| crystal | symmetry | case | experimental value | theory | remark | result |
|---|---|---|---|---|---|---|
| TaSi5C6 | P3m1, #156 | - | - | DFT (PBEsol) | - | unit-cell parameter a 3.118 angstrom; c lattice constant 15.63 angstrom |
| Cd2SSe(110) slab | P4/mmm, #123 | 11.0 Å slab | - | DFT (PBEsol) | - | average distance from each atom to its closest neighbor 2.682 angstrom; separation of the film's two opposite outermost atomic planes 8.740 angstrom; shortest nearest-neighbor distance 2.588 angstrom |
| InScO3 | R3c, #161 | - | - | MACE-MPA-0 (machine-learned potential) | - | isotropic shear modulus μ (Hill approximation) 71.39 GPa; isotropic Young's modulus in the Voigt–Reuss–Hill (VRH) scheme 186.7 GPa; elastic constant C11 274.4 GPa; elastic constant C12 134.2 GPa; elastic constant C13 103.9 GPa; elastic constant C33 234.2 GPa |
| Li2LuIn | Fm-3m, #225 | V_In (q = 0), 32-atom cell, μi = μi(pure element) | - | optB88-vdW | - | formation enthalpy 3.74 eV |
| Sb2S3 | C2/m, #12 | 2D sheet, layer number N = 1 | - | r2SCAN meta-GGA | - | VBM depth below vacuum 6.28 eV |
| fcc Au(111) slab | - | 16.8 Å slab | - | LDA (VWN) | - | density of states within about 0.2 eV of the Fermi energy 0.313 states/eV per atom |
| NbPSe(100) slab | Immm, #71 | 6.9 Å slab | - | DFT (PBEsol) | - | work function φ 4.82 eV |
| WS2 | - | sheet | - | DFT-LDA | - | conduction band minimum below the vacuum level 4.29 eV |
| Si2Ge3C7 | Cm, #8 | - | - | PET-MAD-S 1.6 (machine-learned potential) | - | volume 11.7 Å³/atom |
| NaTaO3 | R-3, #148 | - | NaTaO3 (orthorhombic perovskite, Pnma): formation enthalpy = -1378 kJ/mol (powder, 298 K, oxide melt solution calorimetry with thermochemical cycle) | BLYP | - | heat of formation -2.85 eV per atom |
| IrTe2 | - | thin film exposing the (100) face, thickness ≈ 10 Å, S substituted for the outermost Te | - | DFT (PBEsol) | - | work function φ 5.33 eV |
| CdZnTe2(110) slab | I-42d, #122 | 8.9 Å slab | - | PBE+D3(BJ) | - | conduction band minimum below the vacuum level 3.50 eV |
| CdHg3Se4 | P-42m | neutral Cd interstitial, under -0.5% of biaxial strain in the (001) plane, 32-atom cell, from the pure elements | - | PBEsol+D3 | doubtful: it includes the strain energy of another functional's geometry | formation enthalpy 1.01 eV |
| KTaO3 | R-3, #148 | - | KTaO3 (perovskite, Pm-3m): electron mass = 0.69 m_e | DFT (PBE) | - | electron effective mass 2.91 m_0 |
| WC-type NbN(11-20) slab | - | 10.3 Å slab | NbN (phase not stated): work function = 3.92 eV | DFT (PBEsol) | - | work function φ 4.13 eV |
| Cd4ZnTe5 | R3m, #160 | - | - | PET-OMAD-S (machine-learned potential) | without LO-TO splitting | highest-frequency Γ mode without LO–TO splitting 184 cm^-1 |